Simulation summary

HSE06 gives Cs$_{2}$O$_{7}$Pu$_{2}$Sr (I4/mmm) a computed band gap of 2.43 eV. r2SCAN predicts that Cu2ZrIn (P63/mmc) has a computed band gap of 0.00 eV. HSE06 predicts that MnSb$_{2}$O$_{6}$ (manganese antimonate) (C2/m) has a computed band gap of 0.06 eV. Experimentally, MnSb2O6 (P321) has a band gap of 1.78 eV (nanostructure, photoacoustic spectroscopy). HSE06 gives MgV3O8 (C2/c) a computed band gap of 2.94 eV.